Computed values

Cd1 Te1 | Stillinger-Weber (force field) (remark: without LO-TO splitting) | top optical phonon: 204 cm-1; vs measured: highest zone-centre phonon = 141 cm⁻¹ (Raman scattering)